Calculated properties

| crystal | space group | system | expt. | method | remark | result |
|---|---|---|---|---|---|---|
| NbHfCN | P4/mmm | (110) face, 6.7 Å thick film | - | PBE | - | mean distance to the nearest neighbour 2.192 Å; distance between the film's outermost nuclei 4.760 Å; shortest distance between two atoms 2.090 Å |
| chalcopyrite CuInSe2 | I-42d | (110) surface, 6.2 Å film | CuInSe2 (I-42d): ionisation energy 5.65 eV (single crystal, (011) face, photoelectron spectroscopy) | PBEsol+D3(BJ) | - | ionization energy 5.22 eV |
| orthorhombic GeS | Pnma | sheet, 2 layers | GeS (Pnma): band gap 1.6 eV (nanostructure, 60 layers, absorption edge) | PBE0@PBE | - | theoretical band gap 2.79 eV |
| BaSc2B2O7 | R32 | - | - | PBE | - | volume 18.1 Å³/atom |
| LuYLa2O6 | P3m1 | - | - | PBEsol | - | elastic constant C33 153.6 GPa; elastic constant C44 71.37 GPa; Poisson's ratio (Hill average) 0.377; longitudinal speed of sound in a polycrystal 4.989 km/s; transverse speed of sound in a polycrystal 2.216 km/s; elastic Debye temperature 305.6 K |
| SnPb2Se2Te | Imm2 | - | - | vdW-DF-cx | doubtful: it includes the strain energy of another functional's geometry | formation energy -0.46 eV/atom |
| NiCoFe2 | Imm2 | (100) face, 4.9 Å thick film | - | MEAM (force field) | - | surface energy 2.20 J/m2 |
| TaNbN | P3m1 | (11-20) surface, 7.7 Å film | - | PBEsol | - | surface energy 2.97 J/m2 |
| HfO2 | P42/nmc | - | HfO2 (monoclinic, P21/c): band gap 5.8 eV | PBE | - | theoretical band gap 4.73 eV |
| InN | F-43m | (110) surface, 7.1 Å film | InN (P63mc): electron affinity 5.8 eV (approximate) | revTPSS | - | electron affinity 4.60 eV |
| TiHfSrBaO6 | F-43m | neutral Sr-on-Ba antisite defect (SrBa), relative to the pure elements, supercell of 40 atoms | - | r2SCAN | doubtful: it includes the strain energy of another functional's geometry | formation energy 0.02 eV |
| ScGe | Cmcm | (001) face, 11.2 Å thick film | - | PBE | doubtful: it includes the strain energy of another functional's geometry | surface energy 1.13 J/m2 |
| MoSeTe | P-3m1 | isolated sheet, layer count 2 | - | PBE0@PBE | - | ionization energy 4.74 eV |
| beta-Si3N4 | P63/m | neutral vacancy on the N sublattice (VN) (site 2 of 2), 28 atoms/cell | - | PBE | doubtful | net spin moment of the cell 0.440 μB; largest spin moment on one atom 0.062 μB |
| PdPtSi2 | Pmc21 | (010) face, 18.0 Å thick film | - | PBEsol | - | surface energy 2.26 J/m2 |
| Al3PtEu | Fmm2 | - | - | MACE-MPA-0 (machine-learned potential) | - | volume 20.2 Å³/atom |